6H-ZnS (P63mc), -4.5% uniaxial strain along [0001] | PBE | lowest zone-centre optic mode frequency (negative when imaginary) 41.41 1/cm | mean electronic dielectric constant ε_∞ 5.949; vs experiment: unstrained ZnS (phase not stated): electronic permittivity 5.13
Bi2FeAlO6 (R3), +1% uniaxial strain along [0001] | PW91 (remark: doubtful) | hole effective mass (harmonic mean over directions) 4.703 m₀
HgCd4Te5 (I-4) | Stillinger-Weber (force field) | single-crystal elastic constant C44 22.24 GPa | Hill-averaged Poisson ratio 0.308 | longitudinal acoustic velocity (polycrystalline average) 3.273 km s⁻¹ | aggregate shear-wave velocity V_S 1.724 km s⁻¹ | θ_D^el 177.2 K
cubic perovskite BZO, +2.4% uniaxial strain along [001] | rigid-ion Morse (force field) | mean atomic volume 15 Å³ per atom; vs experiment: unstrained BaZrO3 (Pm-3m): volume 14.73 Å³/atom (diffraction)
cubic potassium niobium oxide | B3PW91 | theoretical energy band gap 3.0 eV
LuAgMnO4 (Pbcm) | PBE+U | max. atomic spin moment m_s 3.350 Bohr magnetons
Tl2Ga2Se3Te (P3m1), -2.4% uniaxial strain along [11-20] | PBEsol+D3(BJ) | theoretical energy band gap 0.0 eV
Na2NiTiO4 (P2/m) | HSE06 | max. atomic spin moment m_s 1.694 Bohr magnetons
CuAu-type NiPt, no spin | PBEsol | mean atomic volume 13 Å³ per atom
ZrPtS4 (P2/m) | rev-vdW-DF2 | mean atomic volume 20 Å³ per atom
Li2TaNbS6 (R3), +2% biaxial strain in the (0001) plane, other dimensions held | HSE06@PBE | theoretical energy band gap 1.9 eV
fluorite-type PtSn2 (Fm-3m) | PBEsol | density of states within about 0.2 eV of the Fermi energy 0.338 states/eV per atom | mean Fermi speed 9.037 10⁵ m/s | arithmetic mean of the Voigt and Reuss shear moduli 26.99 GPa | Hill Young's modulus E_H 74.70 GPa | single-crystal elastic constant C11 151.3 GPa | single-crystal elastic constant C12 85.48 GPa